{"compound": "InPO₃", "space_group": "R3m, rhombohedral", "method": "r²SCAN", "calculated lowest direct band-gap energy E_dir [eV]": 1.594}
{"compound": "Hf2ZrTiO8", "space_group": "P-42m", "system": "-0.75% biaxial strain in the (001) plane", "method": "GGA-PBEsol", "calculated lowest direct band-gap energy E_dir [eV]": 3.459}
{"compound": "CdZn₃S₄", "space_group": "Pm, monoclinic", "method": "GGA-PBEsol", "calculated lowest direct band-gap energy E_dir [eV]": 1.676, "expt.": "Cd0.25Zn0.75S (alloy, P63mc): band gap 3.2 eV (film, optical absorption)"}
{"compound": "zinc blende CdTe", "method": "GW (G0W0 from PBE)", "calculated lowest direct band-gap energy E_dir [eV]": 1.373, "expt.": "band gap 1.56 eV (bulk)"}
{"compound": "cubic BaTiO₃", "method": "GW (G0W0 from PBE)", "calculated lowest direct band-gap energy E_dir [eV]": 3.088, "expt.": "band gap 3.41 eV (thermal gap from high-temperature equilibrium conductivity (above 600 C), conductivity minimum vs PO2)"}
{"compound": "Na₂ZnSe₂", "space_group": "P2₁/c, monoclinic", "method": "HSE06@PBE", "calculated lowest direct band-gap energy E_dir [eV]": 2.565, "expt.": "Na2ZnSe2 (Ibam): band gap 2.9 eV (powder, diffuse reflectance)"}
{"compound": "CaMg₂Sb₂", "space_group": "P-3m1, trigonal", "method": "HSE06@PBE", "calculated lowest direct band-gap energy E_dir [eV]": 1.980}
{"compound": "Ba2TiSnO6", "space_group": "P4/mmm", "method": "LDA", "calculated lowest direct band-gap energy E_dir [eV]": 1.825}
{"compound": "CsMnI₃", "space_group": "P6₃/mmc, hexagonal", "system": "-3.6% (0001) biaxial strain, out-of-plane dimension fixed", "method": "GGA-PBE", "calculated lowest direct band-gap energy E_dir [eV]": 1.762}
{"compound": "LiCuGa₂Se₄", "space_group": "I-4, tetragonal", "method": "B3LYP", "calculated lowest direct band-gap energy E_dir [eV]": 2.413}
{"compound": "GaAlSb₂", "space_group": "P3m1, trigonal", "method": "PBE0@PBE", "calculated lowest direct band-gap energy E_dir [eV]": 1.341}
{"compound": "C₃Si", "space_group": "P3m1, trigonal", "system": "applied [0001]–[1-100] shear of +2.4%", "method": "HSE06@PBE", "calculated lowest direct band-gap energy E_dir [eV]": 4.641}
{"compound": "InScN₂", "space_group": "P3m1, trigonal", "method": "LDA", "calculated lowest direct band-gap energy E_dir [eV]": 1.573}
{"compound": "cubic perovskite PbTiO₃", "method": "HSE", "calculated lowest direct band-gap energy E_dir [eV]": 2.772}
{"compound": "In₃Al₂NP₄", "space_group": "R3m, rhombohedral", "method": "PBE0", "calculated lowest direct band-gap energy E_dir [eV]": 0.830}
{"compound": "LaZnPO", "space_group": "P4/nmm, tetragonal", "system": "+1% (100) biaxial strain, out-of-plane dimension fixed", "method": "HSE06@PBE", "calculated lowest direct band-gap energy E_dir [eV]": 1.465, "expt.": "unstrained LaZnPO (P4/nmm): band gap 1.5 eV (approximate)"}